Computed values

[PET-OMAD-S (machine-learned potential)] CsCuS [P63/mmc] (remark: without LO-TO splitting): maximum zone-center phonon frequency (no LO-TO splitting) = 245 1/cm
[r²SCAN+D3(BJ)] SrCa2F6 [P-31m] (remark: without LO-TO splitting): maximum zone-center phonon frequency (no LO-TO splitting) = 399 1/cm
[HSE06] BaTaBiO6 [P312] (remark: without LO-TO splitting): maximum zone-center phonon frequency (no LO-TO splitting) = 725 1/cm
[PBEsol] Cu2ZnO4 [I41/amd] (remark: without LO-TO splitting): maximum zone-center phonon frequency (no LO-TO splitting) = 678 1/cm
[r²SCAN] Mg2CdZn3Te6 [P3m1] (remark: without LO-TO splitting): maximum zone-center phonon frequency (no LO-TO splitting) = 289 1/cm
[PET-OMAD-S (machine-learned potential)] LiZrCu4 [F-43m] (remark: without LO-TO splitting): maximum zone-center phonon frequency (no LO-TO splitting) = 356 1/cm
[vdW-DF-C09] germanium monosulfide [Cmcm] (remark: without LO-TO splitting): maximum zone-center phonon frequency (no LO-TO splitting) = 406 1/cm
[PET-OMat-S (machine-learned potential)] Ta3Fe [P4/mmm] (remark: without LO-TO splitting): maximum zone-center phonon frequency (no LO-TO splitting) = 223 1/cm
[PET-OMat-S (machine-learned potential)] In4AsSb3 [Pmm2], +2% biaxial strain in the (001) plane, other dimensions held (remark: without LO-TO splitting): maximum zone-center phonon frequency (no LO-TO splitting) = 179 1/cm
[r²SCAN] Cd2AlBiO6 [R3] (remark: without LO-TO splitting): maximum zone-center phonon frequency (no LO-TO splitting) = 668 1/cm
[PBEsol] In2GaP2As [I-4m2], +3% biaxial strain in the (001) plane (remark: without LO-TO splitting): maximum zone-center phonon frequency (no LO-TO splitting) = 310 1/cm
[HSE06] Ca2NH [P-3m1] (remark: without LO-TO splitting): maximum zone-center phonon frequency (no LO-TO splitting) = 777 1/cm
[r²SCAN] ZnCd3SSe2Te [Cm], +2% uniaxial strain along [010] (remark: without LO-TO splitting): maximum zone-center phonon frequency (no LO-TO splitting) = 265 1/cm
[PET-OMAD-S (machine-learned potential)] VTaSi [P4/nmm] (remark: without LO-TO splitting): maximum zone-center phonon frequency (no LO-TO splitting) = 410 1/cm
[HSE06] MgCdZn5Se7 [R3m] (remark: without LO-TO splitting): maximum zone-center phonon frequency (no LO-TO splitting) = 327 1/cm
[r²SCAN] calcite-type zinc carbonate, -2% biaxial strain in the (11-20) plane (remark: without LO-TO splitting): maximum zone-center phonon frequency (no LO-TO splitting) = 1433 1/cm; vs observed: unstrained ZnCO3 (R-3c): highest zone-centre phonon 1408 cm⁻¹ (powder, Raman)